{"formula": "B1 samarium monotelluride", "case": "4f electrons in the valence", "xc": "PBEsol", "a-axis length [Å]": 6.352, "measured": "a = 6.601 Å (NaCl type)"}
{"formula": "monoclinic sodium aluminum fluoride", "xc": "PBE0", "calculated energy gap [eV]": 10.0}
{"formula": "tetragonal Ru2Ge3", "case": "on the r2SCAN structure", "xc": "DD-RSH-CAM with spin-orbit coupling", "calculated energy gap [eV]": 0.5, "measured": "band gap = 0.34 eV (tetragonal (high-temperature), high-temperature phase, from resistivity, resistivity vs temperature)"}
{"formula": "tetragonal silver thiogallate", "xc": "r2SCAN", "remark": "of the electrons alone, at long wavelengths", "refractive index (RI)": 2.50, "optical birefringence": 0.0608, "measured": "refractive index = 2.4 (chalcopyrite), size of the birefringence = 0.053 (single crystal, negative (ne < no))"}
{"formula": "langbeinite-type thallium cadmium sulfate", "xc": "SCAN", "E_f [eV atom⁻¹]": -1.5}
{"formula": "Ba8Sn4S15", "sg": "#29", "xc": "r2SCAN+D4", "calculated energy gap [eV]": 2.4, "measured": "band gap = 2.31 eV (orthorhombic)"}
{"formula": "rock-salt calcium selenide", "sg": "#225", "xc": "r2SCAN0", "optical dielectric constant": 4.68, "measured": "electronic permittivity = 5.1 (rock-salt)"}
{"formula": "diamond (carbon)", "xc": "B3LYP", "a-axis length [Å]": 3.568, "measured": "a = 3.567 Å (diamond, natural diamond)"}
{"formula": "ytterbium hexaboride", "sg": "#221", "case": "on the r2SCAN structure", "xc": "LAK", "calculated energy gap [eV]": 0.0, "measured": "band gap = 0.32 eV (cubic hexaboride (CsCl-type arrangement), single crystal, 30 K, ARPES with K-dosing and non-parabolic dispersion fits)"}
{"formula": "pyrite-type MnTe2", "sg": "Pa-3", "xc": "HSE06+D3", "remark": "D3 may have made this false", "cell volume per atom [Å³/atom]": 26, "measured": "volume = 27.89 Å³/atom (diffraction)"}
{"formula": "Au", "sg": "Fm-3m", "xc": "BEEF-vdW", "K0 [GPa]": 114, "measured": "bulk modulus = 173 GPa"}
{"formula": "B33 ZrNi", "sg": "#63", "xc": "rev-vdW-DF2", "cell volume per atom [Å³/atom]": 16, "measured": "volume = 16.65 Å³/atom (diffraction)"}
{"formula": "dimolybdenum trisulfide", "sg": "#11", "xc": "LAK", "remark": "in its own antiferromagnetic order", "total magnetic moment per atom [Bohr magnetons per atom]": 0.0}
{"formula": "Sr2SnSe5", "sg": "#18", "xc": "optB86b-vdW", "calculated minimum direct band gap [eV]": 0.91}
{"formula": "manganese germanium diphosphide chalcopyrite", "xc": "LDA", "E_f [eV atom⁻¹]": 0.0}
{"formula": "YGa2", "sg": "P6/mmm", "xc": "revPBE+D3", "cell volume per atom [Å³/atom]": 20, "measured": "volume = 21.10 Å³/atom (diffraction)"}
{"formula": "hcp Zn", "sg": "P63/mmc", "xc": "PBE0", "cell volume per atom [Å³/atom]": 15, "measured": "volume = 15.21 Å³/atom (diffraction)"}
{"formula": "Ba2In2Se5", "sg": "#61", "xc": "HSE06", "a-axis length [Å]": 12.390, "b-axis length [Å]": 13.808, "c-axis length [Å]": 13.337, "measured": "a = 12.225, b = 13.657, c = 13.182 Å (diffraction, on the paper's own axes)"}
{"formula": "tetragonal LaC2", "sg": "I4/mmm", "xc": "PBEsol", "E_f [eV atom⁻¹]": -0.1, "measured": "formation enthalpy = -17 kcal/mol (298 K)"}
{"formula": "CsGdZnTe3", "sg": "#63", "xc": "optB88-vdW", "remark": "in its own antiferromagnetic order", "total magnetic moment per atom [Bohr magnetons per atom]": 0.0}
{"formula": "perovskite sodium manganese trifluoride", "xc": "r2SCAN+D4", "spin moment at the Mn site [μ_B]": 4.21}
{"formula": "NaYbP2S6", "sg": "#2", "xc": "revPBE", "a-axis length [Å]": 7.173, "b-axis length [Å]": 7.438, "c-axis length [Å]": 9.465, "interaxial angle alpha [°]": 85.37, "∠(a, c) [°]": 87.42, "γ [°]": 87.97}
{"formula": "BaPd(IO3)4", "sg": "#1", "xc": "rVV10", "calculated minimum direct band gap [eV]": 1.92, "measured": "band gap = 1.97 eV (UV-vis diffuse reflectance)"}
{"formula": "cubic Laves phase LaPt2", "xc": "r2SCAN", "E_coh [eV atom⁻¹]": 6.24}